[optB88-vdW] Mg₂Ag, (001)-cut slab, about 10 Å thick: vacuum work function = 3.5 eV
[DFT (PBEsol)] (010)-oriented In₂GaAl₂As₅ surface in Cm, 4.1 Å film: IP = 5.3 eV
[DFT (PBE)] A15 Nb₃Pb in Pm-3n, neutral Nb-on-Pb antisite (Nb_Pb), 32-atom cell: mean density of states in a window of roughly ±0.4 eV centred on EF = 1.006 states/eV per atom
[HSE06 hybrid DFT] CuScAsCl in R3m, sheet, 1 layer: computed VBM–CBM gap = 0.0 eV
[DFT (PBE)] La₂FeAlO₆ in R-3 (remark: not the ground state): formation enthalpy = -2.8 eV atom⁻¹
[r2SCAN meta-GGA] (110)-oriented LiCdPtSn surface in F-43m, 6.9 Å film: vacuum work function = 4.2 eV
[r2SCAN meta-GGA] (010)-oriented HfTiSi₂ surface in P2₁/m, 3.7 Å film: mean density of states in a window of roughly ±0.2 eV centred on EF = 0.590 states/eV per atom
[DFT (PBEsol)] Hf2ZrSe5Te, neutral Zr-on-Se antisite (site 4 of 5) in a sheet, 27-atom cell (remark: doubtful): vacuum work function = 4.2 eV
[DFT-LDA] GeS₂ in Ibam (remark: doubtful: it includes the strain energy of another functional's geometry): formation enthalpy = -0.4 eV atom⁻¹; vs experiment: GeS2 (P21/c): formation enthalpy = -125 kJ/mol (at 298 K, by fluorine bomb calorimetry)
[DFT (PBE)] cristobalite-type BPO₄, neutral B self-interstitial (Bᵢ), 30-atom cell: net spin magnetisation per cell = 1 Bohr magnetons, largest atomic spin magnetic moment = 0.239 Bohr magnetons
[DFT (PBEsol)] 1T-HfS₂, nanosheet, 1 layer: electron affinity (EA) = 5.2 eV
[DFT (PBEsol)] GeSiO₄ in P-42₁m: volume per atom = 9 A^3/atom
[PET-OMat-S (machine-learned potential)] NbAl in P-6m2: formation enthalpy = -0.2 eV atom⁻¹
[DFT (PBE)] B1 ZnO, Al replacing Zn (Al_Zn), 1 in 16: substitution energy = -2.6 eV
[DFT (PBEsol)] hexagonal close-packed aluminum, substitutional Bi dopant, site fraction 1/48 (remark: doubtful): mean density of states in a window of roughly ±0.4 eV centred on EF = 0.393 states/eV per atom
[DFT-LDA] Mn3S2Se in Immm, (010) surface, 4.9 Å film (remark: doubtful): mean density of states in a window of roughly ±0.2 eV centred on EF = 0.790 states/eV per atom